Simulation summary

hexagonal gallium telluride | PBE+D3(BJ) | cell volume per atom 29.9 Å3/atom [observed: GaTe (C2/m): volume 29.94 Å³/atom (diffraction)]
Pd₃Zn (P6₃/mmc, No. 194) | GGA-PBEsol (remark: doubtful: it includes the strain energy of another functional's geometry) | ΔHf -0.28 eV atom⁻¹
GeSb₂Se₂Te₂, two-dimensional structure | rVV10 (remark: doubtful) | CBM depth below vacuum 5.64 eV
Li₂MgSnGe₂ (R3m, No. 160) | GGA-PBE | lattice parameter a 4.504 angstrom | c-axis length 22.08 angstrom | crystal density 3.879 g/cc | mean distance to the closest neighbouring atom 2.683 angstrom | closest atom–atom distance 2.607 angstrom
ZrTi₅N₆(100) surface (C2/m, No. 12), film thickness 19.2 Å | DFT-LDA | work function 3.41 eV
VNiSi (F-43m), (110) surface, 5.7 Å film | GGA-PBE | magnetic moment 0.12 μB per atom
ordered TlSe₀.₂₅S₀.₇₅ (Fmm2, No. 42) | optB86b-vdW | effective mass of electrons 0.27 m_e
CsKAgGaF6 (F-43m) | GGA-PBE (remark: doubtful) | harmonic average of the effective mass of holes over crystal directions 2.311 m_e